Calculated properties

Formula & Space group & Case & Method & Remark & Result & experiment \\
\hline
D019 Fe3Sn & P63/mmc & - & SCAN & - & calculated electronic band gap 0.00 eV & - \\
NbCr2Si & Ama2 & - & PET-OMat-S (machine-learned potential) & without LO-TO splitting & maximum zone-center phonon frequency (no LO-TO splitting) 372 cm⁻¹ & - \\
CoAuNi & I4mm & - & PBEsol & - & cell volume per atom 12.7 Å³ per atom & - \\
In5N2PAs2 & R3m & - & HSE06 & - & formation energy per atom 0.05 eV per atom & - \\
Sc2RhZn & Fm-3m & - & PBEsol & without LO-TO splitting & maximum zone-center phonon frequency (no LO-TO splitting) 247 cm⁻¹ & - \\
PtTiCuAl₃ & Pmm2, No. 25 & - & r2SCAN-L & - & density of states within about 0.2 eV of the Fermi energy 0.491 states/eV per atom & - \\
ZrGeC₂ & P3m1, No. 156 & - & PET-OMAD-S (machine-learned potential) & - & Voigt–Reuss–Hill shear modulus 48.66 GPa; polycrystalline Young's modulus (Hill) 131.6 GPa; elastic modulus C11 249.5 GPa; elastic modulus C12 91.33 GPa; elastic modulus C13 107.4 GPa; elastic modulus C33 219.9 GPa & - \\
RbKAs₂F₈ & C2, No. 5 & - & SevenNet-l3i5 (machine-learned potential) & - & Debye characteristic temperature from elastic data 152.5 K & - \\
SrAg₄Sb₂ & R-3m, No. 166 & [11-20] axis strained uniaxially by +1% & PBEsol & - & lowest zone-center optical phonon frequency (negative if imaginary) 41.62 cm⁻¹ & - \\
KGaSSe & C2/m, No. 12 & - & LDA & doubtful: it includes the strain energy of another functional's geometry & formation energy per atom -0.89 eV per atom & - \\
Zr₂NbMo₅ & C2/m, No. 12 & - & PBEsol & - & density of states within about 0.2 eV of the Fermi energy 0.879 states/eV per atom; Voigt–Reuss–Hill shear modulus 64.93 GPa; polycrystalline Young's modulus (Hill) 176.2 GPa; isotropic Poisson ratio (VRH) 0.357; longitudinal acoustic velocity (polycrystalline average) 5.580 km s⁻¹; polycrystalline transverse sound velocity 2.631 km s⁻¹ & - \\
Nb₂B₃ & Imm2, No. 44 & - & r2SCAN-L & - & formation energy per atom -0.55 eV per atom & - \\
NiTe2 & Pnnm & - & PBEsol & without LO-TO splitting & maximum zone-center phonon frequency (no LO-TO splitting) 205 cm⁻¹ & - \\
gamma-TaNO & - & - & r2SCAN & - & calculated electronic band gap 2.63 eV & band gap = 2.03 eV (powder, optical) \\
NiAg3 & I4/mmm & - & PBEsol & - & cell volume per atom 15.0 Å³ per atom & - \\
Hg₄SSeTe₂ & P3m1, No. 156 & constrained to the Cd₄SSeTe₂ lattice & PBEsol & without LO-TO splitting & maximum zone-center phonon frequency (no LO-TO splitting) 248 cm⁻¹ & - \\
ZrPt3S3Se5 & Pm & - & r2SCAN+D3(BJ) & - & electron effective mass 0.44 m_0 & - \\
In₂Ga₂AsP₃ & Pmm2, No. 25 & - & r2SCAN & - & lowest zone-center optical phonon frequency (negative if imaginary) 59.03 cm⁻¹; lattice thermal conductivity at 300 K, averaged over x, y and z 29.41 W/(m·K); average κL at 300 K (isotopically pure) 29.87 W/(m·K) & - \\
Cd₅S₂SeTe₂ & R3m, No. 160 & - & r2SCAN & - & cell volume per atom 29.8 Å³ per atom & - \\
L12-ordered Ni₃Co & - & - & HSE06 & - & lowest zone-center optical phonon frequency (negative if imaginary) 197.7 cm⁻¹ & - \\
CaBeGe & F-43m, No. 216 & - & PBEsol & - & hole effective mass (harmonic mean over directions) 0.384 m_0; elastic modulus C11 113.0 GPa; elastic modulus C12 26.81 GPa; elastic modulus C44 -1.25 GPa & - \\
Mo3Ir & Pm-3n & at 5 GPa & PBEsol & - & lowest zone-center optical phonon frequency (negative if imaginary) 91.89 cm⁻¹ & - \\
gallium monophosphide & P6₃/mmc, No. 194 & at 2 GPa & HSE06 & - & density of states within about 0.2 eV of the Fermi energy 0.257 states/eV per atom; mean Fermi speed 7.871 10⁵ m/s & - \\
CsKCd₂As₂ & P4mm, No. 99 & - & mTASK & - & calculated electronic band gap 1.22 eV & - \\